Formula, Space group, Method, Remark, Formation energy [eV/atom], expt.
In5Sb3, I4/mmm, PET-OMAD-S (machine-learned potential), -, 0.04, -
magnesium germanium nitride (MgGeN2), P3m1, PET-MAD-S 1.6 (machine-learned potential), -, -0.55, -
E-phase TiNiSi, -, GGA-PBE, -, -0.85, -
MnP-type nickel monosilicide, -, GGA-PBE, doubtful: it includes the strain energy of another functional's geometry, -0.49, formation enthalpy = -86.3 kJ/mol
Al4BAs5, Imm2, PBE+D4, doubtful: it includes the strain energy of another functional's geometry, -0.24, -
ordered NiGe0.5Si0.5, P21, RPBE, doubtful: it includes the strain energy of another functional's geometry, -0.14, -
ordered PbSi1.5Ge2.5, Imm2, LDA, -, 0.14, -
TiSiGe, P2/c, GGA-PBE, doubtful: it includes the strain energy of another functional's geometry, -0.46, -